Computed values

tetragonal Al1 Ca2 O6 Ta1 (P4/mmm, #123); DFT (PBE); cell volume per atom 11.8 Å³ per atom
orthorhombic Se4 Sn1 Zr1 (Cmmm, #65); PET-OMat-S (machine-learned potential); cell volume per atom 27.8 Å³ per atom
rhombohedral Ge5 N8 Si1 (R-3m, #166), (0001) plane strained biaxially by +3%; DFT (PBE); cell volume per atom 10.5 Å³ per atom
tetragonal Pd1 Pt1 Ta6 (P4/mmm, #123); SevenNet-0 (machine-learned potential); cell volume per atom 17.5 Å³ per atom
ZrHf2N4 (R3m); PET-OMAD-S (machine-learned potential); cell volume per atom 13.1 Å³ per atom
monoclinic Au1 Cu3 In4 (P2/m, #10); PET-OMAD-S (machine-learned potential); cell volume per atom 19.3 Å³ per atom
rhombohedral Li2 Nb1 O6 Sb1 (R-3, #148); DFT (PBE); cell volume per atom 10.8 Å³ per atom
δ-HfN; DFT-LDA; cell volume per atom 11.1 Å³ per atom; vs experiment: volume = 11.53 Å³/atom (diffraction)